## NaAsCO (R3m)
SevenNet-l3i5 (machine-learned potential) results
remark: without LO-TO splitting
highest optical phonon frequency at Γ: 2072 cm^-1

## pyrite-type magnesium ditelluride
PET-OMAD-S (machine-learned potential) results
remark: without LO-TO splitting
highest optical phonon frequency at Γ: 227 cm^-1

## alpha-titanium
DFT-PBEsol results
remark: without LO-TO splitting
highest optical phonon frequency at Γ: 191 cm^-1

## antifluorite Rb2S (Fm-3m), at 8 GPa
DFT (LDA) results
remark: without LO-TO splitting
highest optical phonon frequency at Γ: 241 cm^-1

## RuCuAl (No. 107), cell parameters taken from NiCuAl
PET-OMat-S (machine-learned potential) results
remark: without LO-TO splitting
highest optical phonon frequency at Γ: 349 cm^-1

## AgAuSn<sub>2</sub> (No. 164)
DFT-PBEsol results
remark: without LO-TO splitting
highest optical phonon frequency at Γ: 175 cm^-1

## Heusler LuNi2Sn (Fm-3m)
PET-OMAD-S (machine-learned potential) results
remark: without LO-TO splitting
highest optical phonon frequency at Γ: 163 cm^-1

## In2Ni (I4/mcm)
DFT (LDA) results
remark: without LO-TO splitting
highest optical phonon frequency at Γ: 221 cm^-1

## ordered Sc<sub>0.5</sub>In<sub>0.5</sub>N (No. 115)
PET-OMat-S (machine-learned potential) results
remark: without LO-TO splitting
highest optical phonon frequency at Γ: 567 cm^-1

## rock salt scandium monosulfide (No. 225), at 8 gigapascals
MACE-MPA-0 (machine-learned potential) results
remark: without LO-TO splitting
highest optical phonon frequency at Γ: 331 cm^-1

## half-Heusler TiRhSb (F-43m)
PET-OMAD-S (machine-learned potential) results
remark: without LO-TO splitting
highest optical phonon frequency at Γ: 220 cm^-1

## alpha-tin (No. 227), at 4 gigapascals
GFN1-xTB (tight binding) results
remark: without LO-TO splitting
highest optical phonon frequency at Γ: 229 cm^-1
expt.: Sn (alpha (diamond cubic), Fd-3m): highest zone-centre phonon 196.7 cm⁻¹ (film, 300 K, Raman mapping)